Calculations on a nanosheet of As<sub>4</sub>S<sub>3</sub>Se<sub>3</sub> with GGA-PBE yield a length of lattice vector a of 3.687 Å, a unit-cell parameter b of 9.546 Å, an average nearest-neighbor distance of 2.420 Å, a vertical distance between the top and bottom atoms of 5.754 Å and an average distance between each S atom and its closest neighbour of 2.348 Å.
Calculations on tetragonal Sr<sub>2</sub>Bi (I4/mmm, no. 139) with GGA-PBEsol yield a length of lattice vector a of 5.029 Å, a lattice parameter c of 17.91 Å, a theoretical density of 5.636 g/cm^3, an average nearest-neighbor distance of 3.402 Å and a shortest interatomic contact of 3.358 Å. In experiments on Sr2Bi (I4/mmm), a = 5.01, c = 17.68 Å (La2Sb type, X-ray diffraction) and the density is 5.75 g/cm³ (La2Sb type, X-ray diffraction).
With GGA-PBE, we obtain for In substituting for Ge in HfGeO4 (Cmmm) (1 in 4) a length of lattice vector a of 6.690 Å, a unit-cell parameter b of 6.745 Å, a lattice parameter c of 3.136 Å, an average nearest-neighbor distance at the 6-coordinate dopant site of 2.177 Å and a ΔV/V (per-atom volumes) of 4.185 %.
Calculations on hexagonal tantalum(III) nitride (P-62m, no. 189) with GGA-PBEsol yield a length of lattice vector a of 5.184 Å, a lattice parameter c of 2.898 Å, a theoretical density of 14.40 g/cm^3, an average nearest-neighbor distance of 2.078 Å and a shortest interatomic contact of 2.039 Å. Measurements on it find a = 5.196, c = 2.911 Å (diffraction) and a density of 14.3 g/cm³ (ε, hexagonal).
With PBE+D3(BJ), we obtain for Ta on the Nb site (site 4 of 4) in trigonal Nb<sub>2</sub>S<sub>3</sub>Se (P3m1, no. 156) (8.33% Ta doping) a length of lattice vector a of 3.335 Å, a lattice parameter c of 24.21 Å, an average nearest-neighbor distance at the 6-coordinate dopant site of 2.523 Å and a ΔV/V (per-atom volumes) of -0.053 %.
With LDA, we obtain for Sb on the Bi site in cubic IrInBi (F-43m, no. 216) (1 in every 8 substituted) a length of lattice vector a of 6.433 Å, an average nearest-neighbor distance at the 4-coordinate dopant site of 2.704 Å and a ΔV/V (per-atom volumes) of -0.735 %.
With r²SCAN, we obtain for O on the C site (next to 2 Hf and 4 Zr) in tetragonal HfZrC<sub>2</sub> (P4/mmm, no. 123) (6.25% O doping) a length of lattice vector a of 3.299 Å, a lattice parameter c of 4.668 Å, an average nearest-neighbor distance at the 6-coordinate dopant site of 2.379 Å and a ΔV/V (per-atom volumes) of -0.418 %.
With GGA-PBE, we obtain for a sheet of BiSbI6 a length of lattice vector a of 7.744 Å, an average nearest-neighbor distance of 3.068 Å, a vertical distance between the top and bottom atoms of 3.611 Å and a mean bond length at the I site for 2-fold coordination of 3.090 Å.
With GGA-PBEsol, we obtain for Pt on the Os site in CsCl-type TiOs (1 in every 16 substituted) a length of lattice vector a of 3.063 Å, an average nearest-neighbor distance at the 8-coordinate dopant site of 2.690 Å and a ΔV/V (per-atom volumes) of 0.291 %.
With GGA-PBEsol, we obtain for Fe substituting for Cu (next to 8 Al, 5 Cu and 1 Ir) in IrCu5Al6 (Pmmm) (1 in 10) a length of lattice vector a of 2.944 Å, a unit-cell parameter b of 5.924 Å, a lattice parameter c of 8.828 Å, an average nearest-neighbor distance at the 14-coordinate dopant site of 2.691 Å and a ΔV/V (per-atom volumes) of -1.042 %.
Calculations on Cu on the Ni site (next to 8 Ni and 4 Pt) in orthorhombic PtNi<sub>3</sub> (Cmmm, no. 65) (8.33% Cu doping) with GGA-PBEsol yield a length of lattice vector a of 5.101 Å, a unit-cell parameter b of 7.095 Å, a lattice parameter c of 2.609 Å, an average nearest-neighbor distance at the 12-coordinate dopant site of 2.568 Å and a ΔV/V (per-atom volumes) of 0.419 %.
Calculations on As on the P site (next to 6 Mn and 3 Ni) in hexagonal MnNiP (P-62m, no. 189) (1 in every 9 substituted) with GGA-PBE yield a length of lattice vector a of 5.892 Å, a lattice parameter c of 3.469 Å, an average nearest-neighbor distance at the 9-coordinate dopant site of 2.469 Å and a ΔV/V (per-atom volumes) of 1.474 %.
With GGA-PBEsol, we obtain for tetragonal Hf<sub>3</sub>ZrO<sub>8</sub> (I-42m, no. 121) a length of lattice vector a of 5.036 Å and a lattice parameter c of 10.28 Å.
With GGA-PBEsol, we obtain for trigonal Ga<sub>2</sub>AlN<sub>3</sub> (P3m1, no. 156) a length of lattice vector a of 3.158 Å and a lattice parameter c of 15.37 Å.
Calculations on Cd on the In site in rhombohedral InCu<sub>3</sub>O<sub>2</sub> (R-3m, no. 166) (1 in every 4 substituted) with GGA-PBEsol yield a length of lattice vector a of 5.724 Å, a lattice parameter c of 9.718 Å, an average nearest-neighbor distance at the 2-coordinate dopant site of 2.413 Å and a ΔV/V (per-atom volumes) of -0.818 %.
Calculations on ScInO3 (R32) with GGA-PBEsol yield a length of lattice vector a of 5.408 Å and a lattice parameter c of 14.47 Å.